DFT results

Within rev-vdW-DF2, CuAgBr4 (#15) is found to have an E_f of -0.25 eV/atom.

Within PBE, ScB4 (#127) is found to have a calculated density of 3.11 g cm⁻³, a cohesive energy of the solid of 6.30 eV/atom and a total density of states (TDOS) at E_F of 0.12 per eV per atom.

MgYSi (#139) was studied in r²SCAN, where its net magnetization equals 0.00 Bohr magnetons per atom.

Within PBE, K3FeO4 (I-42m) is found to have a computed energy band gap of 0.47 eV.

CaLiPO4 (#159) was studied in r2SCAN0, where its mean atomic volume equals 11.4 Å3/atom. As measured, it has a volume of 11.63 Å³/atom (diffraction).

NiCr2O6 (P42/mnm) was studied in r2SCAN+U, where its computed energy band gap equals 0.00 eV.

Within HSE06, PbCl2-type BaBrCl (Pnma) is found to have a computed smallest direct band-gap energy E_g,dir of 5.65 eV, a calculated density of 4.41 g cm⁻³ and a formation energy with respect to competing phases of -8 meV atom⁻¹. Measurements on BaBrCl (Pnma) find a density of 4.5 g/cm³ (Eu-doped).

Fe3KS6 (#140) was studied in r²SCAN, where its E_f equals -0.56 eV/atom.

Within r2SCAN+rVV10, ordered Mg0.8Zn0.2S (#166) is found to have a mean atomic volume of 17.2 Å3/atom.

Within r2SCAN+rVV10, TaHf2MgN5 (#8) is found to have an E_f of -1.63 eV/atom.

Within r²SCAN, Co16W6Si7 (#225) is found to have an energy by which FM order is favored over the best competing order of -14 meV per magnetic atom.

Within r2SCANh, HfZr2O6 (C2/m) is found to have a net magnetization of 0.00 Bohr magnetons per atom.